DFT results

DFT (PBE) gives ordered CdSe0.5Te0.5 (P-4m2, tetragonal) a theoretical minimum direct band gap of 0.372 eV.

DFT (PBEsol) gives tetragonal PtS (+3% (100) biaxial strain, out-of-plane dimension fixed) (remark: doubtful: the gap is so narrow that the bands may be crossed or inverted) a theoretical minimum direct band gap of 0.032 eV. In the lab, unstrained PtS (P42/mmc) shows an optical gap of 0.8 eV (298 K).

PBE0@PBE predicts that the strontium hafnium oxide SrHfO3 (P4/mbm, tetragonal) has a theoretical minimum direct band gap of 6.367 eV. Measurements on SrHfO3 (Pnma) find a band gap of 6.1 eV (film, spectroscopic ellipsometry).

HSE06@PBE predicts that HfSi5N8 (I-4) has a theoretical minimum direct band gap of 4.914 eV.

B3PW91 predicts that LiCl (P63mc) has a theoretical minimum direct band gap of 7.730 eV. In the lab, LiCl (rock salt, Fm-3m) shows a band gap of 9.4 eV (mostly low-temperature values).

HSE06@PBE predicts that ZrSiO4 (P63mc) has a theoretical minimum direct band gap of 6.486 eV.

DFT (PBE) predicts that the potassium platinum hydride K2PtH6 (Fm-3m, cubic) (+1.2% isotropic strain within the (110) plane) has a theoretical minimum direct band gap of 4.069 eV.

DFT (PBE) gives chalcopyrite CuGaTe2 (-1.6% isotropic strain within the (001) plane) a theoretical minimum direct band gap of 0.198 eV. In experiments on unstrained CuGaTe2 (chalcopyrite, I-42d), the band gap is 1.24 eV (direct).

GW (G₀W₀@LDA) gives lonsdaleite Si (+3.6% isotropic strain within the (0001) plane) a theoretical minimum direct band gap of 0.914 eV. In the lab, unstrained Si (diamond, Fd-3m) shows a smallest direct gap of 3.4 eV (approximate).

GW (G₀W₀@PBE) predicts that the scandium nitride ScN (P63mc, hexagonal) (at the lattice parameters of GaN) has a theoretical minimum direct band gap of 4.133 eV. Experimentally, unstrained ScN (rock-salt, Fm-3m) has a smallest direct gap of 2.1 eV.

HSE06@PBE gives Ta3SbO10 (Pm) (+0.8% uniaxial strain along [100]) a theoretical minimum direct band gap of 3.914 eV.

HSE06@PBE gives Hf3Zr2S3Se7 (P3m1) a theoretical minimum direct band gap of 1.942 eV.

GW (G₀W₀@PBE) gives AlBN2 (Cm, monoclinic) a theoretical minimum direct band gap of 4.007 eV.

HSE06@PBE gives defect chalcopyrite ZnIn2Te4 (-0.5% isotropic strain within the (001) plane) a theoretical minimum direct band gap of 1.650 eV. Experiment gives unstrained ZnIn2Te4 (I-4) a smallest direct gap of 1.87 eV (reflectivity).

LDA+SOC predicts that NaCl-type NaBr (at 4.5 gigapascals) has a theoretical minimum direct band gap of 4.137 eV. Experiment gives NaBr (Fm-3m) at ambient pressure a band gap of 7.4 eV.

GLLB-SC gives RbAlSiO4 (P63, hexagonal) (uniaxial strain ∥ [11-20]: -1.5%) a theoretical minimum direct band gap of 8.597 eV.

r2SCAN+rVV10 predicts that PbTeO3 (P21/m) (-2% uniaxial strain along [010]) has a theoretical minimum direct band gap of 2.637 eV.

MS2 predicts that tetragonal TlSe (I4/mcm, tetragonal) has a theoretical minimum direct band gap of 0.810 eV. Experimentally, it has a smallest direct gap of 0.99 eV (in the basal plane, polarised optical measurement).

HSE06@PBE gives ordered In0.25Ga0.75Se (P3m1, trigonal) (-1.5% (0001) biaxial strain, out-of-plane dimension fixed) a theoretical minimum direct band gap of 1.533 eV.

GLLB-SC gives Mo2Se3Te (P3m1) (-1.2% biaxial strain in the (0001) plane) a theoretical minimum direct band gap of 1.520 eV. Experimentally, Mo2Se3Te (alloy, P63/mmc) has an optical gap of 1.42 eV (1 layer, photoluminescence peak).

PBE0 predicts that ZrHf2S4Se2 (P3m1, trigonal) (+0.5% isotropic strain within the (0001) plane) has a theoretical minimum direct band gap of 2.737 eV.

HSEsol gives ordered SnS1.25Se0.75 (Pm, monoclinic) (ordered Pm structure with 50% unlike-atom pairs) a theoretical minimum direct band gap of 1.547 eV. Experiment gives SnS1.25Se0.75 (alloy, P-3m1) an optical gap of 1.71 eV (300 K, piezoreflectance).

LAK predicts that TaSbO5 (I4mm) has a theoretical minimum direct band gap of 2.410 eV.

HSE06@PBE predicts that the sodium telluride Na2Te (P63/mmc, hexagonal) has a theoretical minimum direct band gap of 1.645 eV.

GFN1-xTB (tight binding) gives 4H-SiC a theoretical minimum direct band gap of 3.118 eV. When SiC (3C, F-43m) is measured, the smallest direct gap is 6.0 eV (298 K).

GFN1-xTB (tight binding) gives MoSSe (P3m1, trigonal) (+3% isotropic strain within the (0001) plane) (remark: doubtful: it relaxed to a cell whose proportions differ from the given one's by over 8%) a theoretical minimum direct band gap of 0.263 eV.

HSE06@PBE gives RDP (RbH2PO4) (I-42d, tetragonal) a theoretical minimum direct band gap of 7.087 eV.

HSE06 hybrid DFT gives TiAsCl (P3m1, trigonal) (+3% (0001) biaxial strain, out-of-plane dimension fixed) a theoretical minimum direct band gap of 1.828 eV.

LDA (VWN) gives 3R-WS2 (R3m, rhombohedral) a theoretical minimum direct band gap of 1.899 eV. In the lab, WS2 (R3m) shows a smallest direct gap of 2.06 eV (3R, 77 K, A exciton transition energy, exciton binding not added).

GW (G₀W₀@PBE) gives the Rb-Bi compound Rb3Bi (Fm-3m, cubic) (at 2 gigapascals) a theoretical minimum direct band gap of 1.403 eV.

r2SCAN+D3(BJ) predicts that PI3 (P63) has a theoretical minimum direct band gap of 2.240 eV.

DFT (PBEsol) gives K3Ca2SbO6 (Fddd, orthorhombic) (sheared by +3.38% between the [001] and [010] axes) a theoretical minimum direct band gap of 2.907 eV.